Computed values

anatase TiO₂ (No. 141), -0.8% (001) biaxial strain; LDA; cell volume per atom: 11.0 Å^3/atom; vs experiment: unstrained TiO2 (I41/amd): volume = 11.36 Å³/atom (diffraction)
CsK₂YNb₂O₈ (No. 164); GGA-PBEsol; E_f: -2.67 eV/atom
YGa₄N₅ (No. 87); r²SCAN; density ρ: 6.850 g/cm³; mean nearest-neighbour distance: 2.029 Å; lattice parameter a: 6.791 Å; c lattice constant: 4.602 Å; average Y-site bond length (6 nearest neighbors): 2.304 Å
Al₄ZnGa (No. 123), fixed Mg₄ZnGa cell; GGA-PBEsol; average DOS within approximately ±0.2 eV of the Fermi level: 0.467 states/eV per atom; isotropically averaged Drude plasma energy: 11.00 eV; intraband plasma frequency ωp (E ∥ ab): 11.18 eV; intraband plasma energy for polarisation parallel to the c axis: 10.64 eV; orientation-averaged ρλ product: 5.937 10⁻¹⁶ Ω m²; in-plane ρλ product: 5.802 10⁻¹⁶ Ω m²